DFT results

According to DFT (PBEsol), orthorhombic Al3PAs2 (No. 36) has a static dielectric constant of 11.

According to r2SCAN meta-GGA, orthorhombic TiOHCl (No. 25) has a magnetic moment of 0.5 μB/atom.

At the r2SCAN meta-GGA level, trigonal Hg2Zn2S3Se (No. 156) (remark: doubtful: the gap is so narrow that the bands may be crossed or inverted) shows a theoretical smallest direct gap of 0.031 eV.

According to PW91, omega-phase titanium has a bulk modulus of 119 GPa. When it is measured, the bulk modulus is 107 GPa (equation of state from high pressure-temperature diffraction).

According to DFT (PBEsol), C15 TiCo2 (+3% axial strain along [001] at fixed cross-section) has a mean distance to the nearest neighbour of 2.457 Å, a shortest distance from Co to its first shell of neighbours of 2.320 Å and a longest distance from Co to its first shell of neighbours of 2.356 Å.

At the r2SCAN meta-GGA level, tetragonal MgMnSe2 (No. 115) shows a magnetic moment of 0.0 μB/atom.

At the r2SCAN meta-GGA level, a sheet of gallium monoselenide (+2.25% in-plane biaxial strain) shows an electron affinity of 4.0 eV.

According to vdW-DF-cx, cubic Cr3GaO (No. 221) (under 15 GPa) (remark: without LO-TO splitting) has a highest zone-center phonon of 584 cm-1.

According to DFT (PBEsol), monoclinic Zn3Al2SnO8 (No. 8) (remark: doubtful) has a hole mass (harmonic mean over directions) of 1.891 m_e.

According to RPBE, orthorhombic PtNiSi (No. 38) has a volume of 14 Å³/atom.

According to PET-MAD-S 1.6+D3(BJ) (machine-learned potential), rhombohedral PbSrF2I2 (No. 166) (remark: without LO-TO splitting) has a highest zone-center phonon of 241 cm-1.

At the DFT (PBEsol) level, hcp nickel (No. 194) (AFM, alternating (0001) planes) shows a largest spin moment on one atom of 0.190 μB and an energy relative to the ferromagnetic start of 51.82 meV per Ni atom. Experiment gives Ni (Fm-3m) an ordered moment of 0.62 μB (for Ni, neutron scattering).

At the DFT (PBEsol) level, ST12 carbon shows a shear modulus (Hill average) of 500.6 GPa, a Young's modulus (Hill average) of 1073 GPa, an energy relative to the R-3 structure of 67.24 meV/atom, a Poisson's ratio (Hill average) of 0.072 and a Vickers hardness (empirical estimate) of 75.58 GPa. When C (diamond, Fd-3m) is measured, the shear modulus is 534 GPa (natural diamond), the Young's modulus is 1100 GPa (approximate value) and the Poisson's ratio is 0.07 (indenter). When C (phase not stated) is measured, the Vickers hardness is 8000 kgf/mm².

At the HSE06 hybrid DFT level, tetragonal Sr2ZrTiO6 (No. 123) shows a theoretical smallest direct gap of 3.982 eV.

According to PET-OMat-S (machine-learned potential), hexagonal PbZnSe2 (No. 187) (remark: doubtful: it includes the strain energy of another functional's geometry) has a formation energy of -0.4 eV/atom.

At the DFT (PBE) level, cubic elemental iron (No. 225) (remark: doubtful) shows an elastic constant C44 of 242.3 GPa, a Poisson's ratio (Hill average) of 0.249, a longitudinal speed of sound in a polycrystal of 7.549 km/s, a transverse speed of sound in a polycrystal of 4.363 km/s and an elastic Debye temperature of 664.4 K. In experiments on Fe (Im-3m), the longitudinal speed of sound is 5.84 km/s, the transverse speed of sound is 3220 m/s and the Debye temperature is 453 K (calorimetric, fitted to heat capacity curve). In experiments on Fe (α, bcc, Im-3m), the Poisson's ratio is 0.29.

At the DFT (PBE) level, orthorhombic ordered Zr0.5Ti0.5Ge (No. 38) (uniaxial strain ∥ [100]: -0.75%) shows a lattice constant a of 7.495 Å, a lattice constant b of 3.873 Å, a lattice constant c of 4.908 Å, a density of 6.630 g/cm³, a mean distance to the nearest neighbour of 2.665 Å and a shortest distance from Ge to its first shell of neighbours of 2.630 Å.

At the PET-MAD-S 1.6 (machine-learned potential) level, monoclinic Cd6S2SeTe3 (No. 8) ((001)-plane biaxial strain: +2%) shows a volume of 31 Å³/atom.

At the MACE-MPA-0 (machine-learned potential) level, tetragonal SnZn3O4 (No. 123) shows a volume of 12 Å³/atom.

At the HSEsol level, trigonal Sc2Ge2S5 (No. 164) shows a theoretical smallest direct gap of 1.320 eV.

According to DFT (PBEsol), monoclinic ordered Ge0.5Si2.5N4 (No. 6) (+1% equibiaxial strain in (010), other strain components zero) has an energy relative to the unstrained cell of 3.628 meV/atom and a mean in-plane stress, positive in tension of 5.529 GPa.

According to DFT (PBE), trigonal Ti4Al2CN (No. 164) has a density of states within about 0.2 eV of the Fermi level of 0.457 states/eV per atom.

According to WC, tetragonal scandium orthoaluminate (No. 140) (under 8 GPa) (remark: doubtful) has a hole mass (harmonic mean over directions) of 1.092 m_e.

According to DFT (PBEsol), Ba2Zn3As2O2 (I4/mmm) (+3% biaxial strain in the (100) plane) (remark: doubtful) has an energy relative to the unstrained cell of 10.82 meV/atom.